Calculated properties

crystal & space group & case & theory & remark & static dielectric constant & experiment \\
\hline
AgAlS$_2$ & P$\bar{4}$m2 & at 1 GPa & r2SCAN+D3(BJ)-ATM & - & 7.4 & - \\
ordered Hf$_{0.5}$Ti$_{0.5}$SiS$_4$ & I$\bar{4}$m2 & - & DFT-r2SCAN & doubtful & 17.8 & - \\
CsGaH$_4$ & F$\bar{4}$3m & - & r2SCAN+D4 & - & 5.0 & - \\
NaLaTe$_2$ & R$\bar{3}$m & - & DFT-r2SCAN & - & 14.3 & - \\
CsK$_4$CuO$_2$Se & P4/mmm & - & r2SCAN+D3(BJ)-ATM & - & 7.9 & - \\
KNa$_2$LaI$_6$ & R3 & +1% biaxial strain in the (0001) plane & DFT-r2SCAN & - & 6.6 & - \\
Rb$_2$KIrCl$_6$ & I4/m & - & DFT-PBEsol & - & 7.1 & - \\
CsLiSO$_4$ & F$\bar{4}$3m & - & r2SCAN+D4 & - & 5.3 & - \\
CsRb$_2$Br$_3$ & P$\bar{3}$m1 & - & N12 & - & 5.8 & - \\
Na$_2$PdS$_2$ & Immm & - & r2SCAN+D3(BJ) & - & 11.9 & - \\
RbB2NbO6 & R-3 & on the lattice of KB2NbO6 & r2SCAN+D3(BJ)-ATM & - & 10.4 & - \\
Zn$_3$Se$_2$Te & Imm2 & +3% biaxial strain in the (001) plane, other dimensions held & DFT-PBEsol & doubtful & 12.0 & - \\
MgGeSb2O8 & C2/m & - & DFT-r2SCAN & - & 11.9 & - \\
SrSnHgO$_2$Br$_2$ & Cm & on the lattice of SrSnHgO2Cl2 & DFT-PBEsol & - & 15.1 & - \\
Cs$_3$Br$_2$Cl & Cmcm & - & DFT-r2SCAN & - & 5.4 & - \\
KCd$_2$InSe$_4$ & I$\bar{4}$2m & - & DFT-PBEsol & doubtful: it relaxed to a cell whose proportions differ from the given one's by over 8% & 10.7 & - \\
M'-type YTaO$_4$ & - & -0.5% biaxial strain in the (010) plane & DFT-PBEsol & - & 16.1 & - \\
monoclinic RbK₂TlBr₄ & #10 & (001) biaxial strain, ε = +3.6% & DFT-r2SCAN & - & 8.5 & - \\
TlHF$_2$ & R$\bar{3}$m & +0.5% uniaxial strain along [0001] & DFT-r2SCAN & doubtful: two programs disagree under PBEsol & 23.2 & - \\
BaZrO3 & I4/mcm & -3% biaxial strain in the (001) plane & DFT-PBEsol & - & 48.1 & unstrained BaZrO3 (cubic perovskite, Pm-3m): static permittivity 40 (ceramic, 10 K, dielectric spectroscopy) \\
ZrTi$_2$O$_6$ & Cm & - & DFT-r2SCAN & - & 34.2 & - \\
Sr$_2$AuBiO$_6$ & C2/m & +0.8% biaxial strain in the (010) plane & DFT-r2SCAN & - & 15.1 & - \\
MgInAlS$_4$ & I$\bar{4}$ & - & DFT-PBEsol & - & 8.1 & - \\
BAl3P3As & Pmm2 & - & DFT-PBEsol & doubtful & 11.7 & - \\